Computed values

crystal, space group, system, functional, remark, result, measured
GaAl5N6, P31m, "(10-10) surface, 9.4 Å film", PBE, -, computed Eg^dir 2.754 eV, -
WTe2, -, sheet, PBEsol, -, computed band gap 1.21 eV, -
InGaZnO4, R3m, "(11-20) surface, 8.2 Å film", HSE06, -, electron affinity (EA) 3.97 eV, -
antiperovskite trisodium oxybromide, -, -, LDA, -, directional harmonic mean hole mass ⟨1/mh*⟩⁻¹ 1.279 mₑ, -
SnSSe, No. 10, -, HSE06, -, computed widest band gap in the vicinity of the Fermi level 1.488 eV; computed energy gap between occupied and unoccupied states 1.488 eV, "SnSSe (alloy, P-3m1): band gap 1.59 eV (nanostructure, diffuse reflectance)"
Sc₂GaAlO₆, No. 146, -, PBEsol, -, D_calc 4.600 g/cm^3; average nearest-neighbour interatomic distance 1.938 Å; length of lattice vector a 5.123 Å; lattice parameter c 13.47 Å; average distance between Ga and its 6 nearest neighbours 2.014 Å; average distance between Sc and its 6 nearest neighbours 2.118 Å, -
rock-salt cadmium sulfide(001), -, 13.6 Å film, PBE+SOC, doubtful: so small a gap may close between the k-points, computed band gap 0.03 eV, bulk CdS (phase not stated): band gap 2.4 eV (bulk macrocrystals)
HfTi₂GeO₈, No. 47, -, PBEsol, -, length of lattice vector a 2.999 Å; cell length b 6.540 Å; lattice parameter c 6.546 Å, -
rutile-type silica, -, "neutral vacant Si site (Va(Si)), 24-atom cell, O-rich", LDA, -, defect formation energy 5.19 eV, -
TaNbAsP(100), No. 44, 8.4 Å film, PET-MAD-S 1.6 (machine-learned potential), -, surface energy γ 2.51 J/m², -
TaNbC2, R-3m, "(11-20) surface, 4.7 Å film", MACE-MPA-0 (machine-learned potential), -, surface energy γ 2.79 J/m², -
MoCrS₂Se₂, No. 156, -, r²SCAN+rVV10, -, bulk modulus B 49 GPa, -